Computed values

CaAl2ZrO6 (space group I-42m), at 5 GPa / DFT-PBEsol / volume 10 Å³ per atom
EuGaO3 (space group C2/m, no. 12), uniaxial [100] strain of +1.6% / PET-OMat-S (machine-learned potential) / volume 14 Å³ per atom
InAlSb2 (space group P-4m2, no. 115) / revPBE+D3(BJ) / volume 31 Å³ per atom
Cs2TiBr3I3 (space group R3m) / WC / volume 37 Å³ per atom
Ni3Cu3Sn2 (space group Pm, no. 6), uniaxial [100] strain of -1% / DFT-PBE / volume 14 Å³ per atom
Hf2ZrS2Se4 (space group Cm), at 2 GPa / PET-MAD-S 1.6+D3(BJ) (machine-learned potential) / volume 23 Å³ per atom
ScInAl2N4 (space group P2/m, no. 10) / PET-OMat-S (machine-learned potential) / volume 10 Å³ per atom
Cd4MnS5 (space group R3m, no. 160), -2% (0001) biaxial strain / DFT (LDA) / volume 23 Å³ per atom
KNaPbN2 (space group P-4m2), +0.75% uniaxial strain along [110] / CHGNet 0.3.0 (machine-learned potential) / volume 21 Å³ per atom
B2 IrAl (space group Pm-3m, no. 221) / SevenNet-0 (machine-learned potential) / volume 14 Å³ per atom
Cu3Au-type Ag3Au / EAM (force field) / volume 17 Å³ per atom
Ca6Mg17Mn6 (space group Fm-3m, no. 225) / DFT-PBE / volume 24 Å³ per atom
TiMo2 (space group Fmmm, no. 69), uniaxial [010] strain of -2% / DFT-PBE / volume 16 Å³ per atom
Ag2S (space group Fm-3m, no. 225), 4 GPa / r2SCAN+rVV10 / volume 19 Å³ per atom; vs observed: Ag2S (P21/c) at ambient pressure: volume = 17.97 Å³/atom (diffraction)
LaYAl2O6 (space group I-42m, no. 121), +0.8% (001) biaxial strain / PET-OMat-S (machine-learned potential) / volume 11 Å³ per atom
AuNiSe2 (space group Amm2), at 3 GPa / DFT-PBEsol / volume 20 Å³ per atom